First-principles data

orthorhombic HfVTi2O8 (space group Cmmm), [100] axis strained uniaxially by +0.8% by GGA-PBEsol -> lattice parameter a 6.590 Å, length of lattice vector b 6.562 Å, c-axis lattice parameter 5.956 Å, calculated density 5.844 g/cm³, mean nearest-neighbour distance 1.942 Å, minimum first-shell distance around O 1.904 Å
tetragonal Ta2WMo2 (space group I4mm), -0.75% (001) biaxial strain by GGA-PBEsol -> lattice parameter a 3.155 Å, c-axis lattice parameter 16.07 Å, calculated density 15.31 g/cm³, mean nearest-neighbour distance 2.722 Å, minimum first-shell distance around W 2.695 Å, maximum distance from W to its first-shell neighbors 3.268 Å
monoclinic HfTa5C6 (space group C2/m) by GGA-PBE -> lattice parameter a 16.53 Å, length of lattice vector b 3.185 Å, c-axis lattice parameter 5.510 Å, calculated density 14.03 g/cm³, mean nearest-neighbour distance 2.239 Å, conventional unit-cell parameter β 109.5 °
RuCoNiSi6 (space group I4mm), at 6 GPa by GGA-PBEsol -> lattice parameter a 3.743 Å, c-axis lattice parameter 16.73 Å, calculated density 5.486 g/cm³, mean nearest-neighbour distance 2.302 Å, minimum first-shell distance around Co 2.269 Å, maximum distance from Co to its first-shell neighbors 2.296 Å
monoclinic Cu2Ni3Sn2 (space group Cm), +2.4% (100) biaxial strain by GGA-PBE -> lattice parameter a 10.50 Å, length of lattice vector b 4.062 Å, c-axis lattice parameter 5.403 Å, calculated density 8.293 g/cm³, mean nearest-neighbour distance 2.426 Å, minimum first-shell distance around Sn 2.536 Å
Au7Cu3 (space group C2), -3% biaxial strain in the (100) plane by GGA-PBE -> lattice parameter a 10.30 Å, length of lattice vector b 4.845 Å, c-axis lattice parameter 7.023 Å, calculated density 15.81 g/cm³, mean nearest-neighbour distance 2.689 Å, minimum first-shell distance around Cu 2.640 Å
diamond-cubic Ge by GGA-PBE -> lattice parameter a 5.768 Å, calculated density 5.028 g/cm³, mean nearest-neighbour distance 2.498 Å, minimum Ge–neighbor distance d_min 2.498 Å; vs measured: a = 5.66 Å (diamond), density 5.323 g/cm³ (at STP)
hexagonal K2HgAs (space group P63/mmc) by GGA-PBEsol -> lattice parameter a 5.180 Å, c-axis lattice parameter 10.51 Å, calculated density 4.810 g/cm³, mean nearest-neighbour distance 3.224 Å, minimum first-shell distance around K 3.457 Å, maximum distance from K to its first-shell neighbors 3.521 Å
elpasolite-type Cs2KAgF6 by r²SCAN -> lattice parameter a 9.206 Å, calculated density 4.485 g/cm³, mean nearest-neighbour distance 2.365 Å; vs measured: a = 9.175 Å (cubic)
orthorhombic Si3Ge2C3 (space group Cmm2), +0.75% (001) biaxial strain by GGA-PBE -> lattice parameter a 6.743 Å, length of lattice vector b 6.854 Å, c-axis lattice parameter 4.742 Å, calculated density 4.024 g/cm³, mean nearest-neighbour distance 2.028 Å, minimum first-shell distance around C 1.965 Å
rhombohedral Li4AgCuBi2 (space group R3m) by GGA-PBE -> lattice parameter a 4.734 Å, c-axis lattice parameter 23.18 Å, calculated density 6.833 g/cm³, mean nearest-neighbour distance 2.845 Å
LaNbO4 (space group I41/a) by GGA-PBE -> lattice parameter a 5.429 Å, c-axis lattice parameter 11.72 Å, calculated density 5.686 g/cm³, mean nearest-neighbour distance 1.982 Å, minimum first-shell distance around Nb 1.875 Å, maximum distance from Nb to its first-shell neighbors 1.875 Å; vs measured: LaNbO4 (monoclinic, C2/c): density 5.906 g/cm³ (powder, X-ray density, XRD unit cell)
monoclinic HfO2 by GGA-PBE -> lattice parameter a 5.161 Å, length of lattice vector b 5.212 Å, c-axis lattice parameter 5.352 Å, calculated density 9.850 g/cm³, mean nearest-neighbour distance 2.087 Å, conventional unit-cell parameter β 99.66 °; vs measured: a = 5.117, b = 5.175, c = 5.291 Å (on the paper's own axes), density 10.108 g/cm³ (monoclinic, baddeleyite type, 298 K, X-ray density)
D022 NbAl3 (space group I4/mmm), +2.25% biaxial strain in the (001) plane by GGA-PBEsol -> lattice parameter a 3.912 Å, c-axis lattice parameter 8.502 Å, calculated density 4.438 g/cm³, mean nearest-neighbour distance 2.766 Å, minimum first-shell distance around Al 2.766 Å, maximum distance from Al to its first-shell neighbors 2.888 Å; vs measured: unstrained NbAl3 (D0_22, I4/mmm): a = 3.842, c = 8.604 Å (polycrystal, about 0.6 at.% Ni dissolved, X-ray diffraction); unstrained NbAl3 (DO22, I4/mmm): density 4.5 g/cm³ (approximate)
orthorhombic V3Cr2Ga6 (space group Pmmn) by GGA-PBE -> lattice parameter a 5.093 Å, length of lattice vector b 8.409 Å, c-axis lattice parameter 7.391 Å
monoclinic Hf2TiC3 (space group P2/m) by GGA-PBEsol -> lattice parameter a 5.527 Å, length of lattice vector b 3.195 Å, c-axis lattice parameter 7.816 Å, calculated density 10.61 g/cm³, mean nearest-neighbour distance 2.236 Å, conventional unit-cell parameter β 90.05 °
rhombohedral PbSnTe2 (space group R-3m) by GGA-PBEsol -> lattice parameter a 4.490 Å, c-axis lattice parameter 22.04 Å, calculated density 7.524 g/cm³, mean nearest-neighbour distance 3.160 Å
trigonal Zn8S7Se (space group P3m1), P = 15 GPa by GGA-PBEsol -> lattice parameter a 3.633 Å, c-axis lattice parameter 23.82 Å, calculated density 5.040 g/cm³, mean nearest-neighbour distance 2.220 Å, minimum first-shell distance around Se 2.295 Å, maximum distance from Se to its first-shell neighbors 2.316 Å
tetragonal CdZn2S3 (space group I-4m2), -2% (001) biaxial strain by GGA-PBE -> lattice parameter a 3.870 Å, c-axis lattice parameter 17.37 Å, calculated density 4.334 g/cm³, mean nearest-neighbour distance 2.388 Å, minimum first-shell distance around Zn 2.357 Å, maximum distance from Zn to its first-shell neighbors 2.363 Å
rhombohedral Hf2Mo2C3 (space group R3m), +1% (11-20) biaxial strain by GGA-PBE -> lattice parameter a 3.236 Å, c-axis lattice parameter 30.22 Å, calculated density 10.73 g/cm³, mean nearest-neighbour distance 2.176 Å, minimum first-shell distance around C 2.045 Å, maximum distance from C to its first-shell neighbors 2.362 Å
hexagonal Zr3Cu4Ge2 (space group P-62m) by GGA-PBEsol -> lattice parameter a 6.364 Å, c-axis lattice parameter 3.977 Å, calculated density 8.011 g/cm³, mean nearest-neighbour distance 2.523 Å
NbW3C2N2 (space group Pmm2), +1% biaxial strain in the (001) plane by r²SCAN -> lattice parameter a 2.956 Å, length of lattice vector b 5.744 Å, c-axis lattice parameter 5.027 Å, calculated density 13.55 g/cm³, mean nearest-neighbour distance 2.189 Å, minimum first-shell distance around C 2.154 Å
trigonal HgZnSSe (space group P3m1) by GGA-PBEsol -> lattice parameter a 4.018 Å, c-axis lattice parameter 6.785 Å, calculated density 6.599 g/cm³, mean nearest-neighbour distance 2.438 Å
rhombohedral Sn3Ge3N8 (space group R3) by GGA-PBE -> lattice parameter a 10.18 Å, c-axis lattice parameter 6.312 Å, calculated density 6.028 g/cm³, mean nearest-neighbour distance 1.910 Å, minimum first-shell distance around N 1.847 Å, maximum distance from N to its first-shell neighbors 2.068 Å
trigonal HfSiC2 (space group P3m1) by GGA-PBEsol -> lattice parameter a 3.309 Å, c-axis lattice parameter 16.54 Å, calculated density 7.327 g/cm³, mean nearest-neighbour distance 1.974 Å
YSc4GaN6 (space group Cm), +1% biaxial strain in the (100) plane by r²SCAN -> lattice parameter a 10.20 Å, length of lattice vector b 4.604 Å, c-axis lattice parameter 6.506 Å, calculated density 4.877 g/cm³, mean nearest-neighbour distance 2.187 Å, minimum first-shell distance around N 2.142 Å
rhombohedral Ag2ZnMn3O8 (space group R-3m) by PBE+U -> lattice parameter a 6.042 Å, c-axis lattice parameter 15.74 Å
TiNbSiGe (space group Pmm2), +2% biaxial strain in the (001) plane by r²SCAN -> lattice parameter a 3.657 Å, length of lattice vector b 7.732 Å, c-axis lattice parameter 4.575 Å, calculated density 6.200 g/cm³, mean nearest-neighbour distance 2.642 Å, minimum first-shell distance around Nb 2.599 Å
FeTaO4 (space group P21/c), -1.2% uniaxial strain along [100] by GGA-PBE -> lattice parameter a 5.553 Å, length of lattice vector b 4.775 Å, c-axis lattice parameter 5.616 Å, calculated density 7.343 g/cm³, mean nearest-neighbour distance 1.993 Å, minimum first-shell distance around Fe 2.024 Å
Na2AgBi3S6 (space group C2/m) by GGA-PBE -> lattice parameter a 20.97 Å, length of lattice vector b 4.053 Å, c-axis lattice parameter 7.126 Å, calculated density 5.649 g/cm³, mean nearest-neighbour distance 2.824 Å, conventional unit-cell parameter β 109.2 °
Ga2ScAlO6 (space group R3), R3 order with 75% unlike pairs by GGA-PBEsol -> lattice parameter a 5.019 Å, c-axis lattice parameter 13.53 Å, calculated density 5.187 g/cm³, mean nearest-neighbour distance 1.922 Å
α-quartz GeO2 (space group P3121), -1.2% (0001) biaxial strain by LDA -> lattice parameter a 4.818 Å, c-axis lattice parameter 5.672 Å, calculated density 4.571 g/cm³, mean nearest-neighbour distance 1.754 Å, minimum first-shell distance around O 1.754 Å, maximum distance from O to its first-shell neighbors 1.762 Å; vs measured: unstrained GeO2 (α, quartz type (C8), P3121): a = 4.99, c = 5.65 Å; unstrained GeO2 (α-quartz type, P3121): density 4.228 g/cm³ (298 K)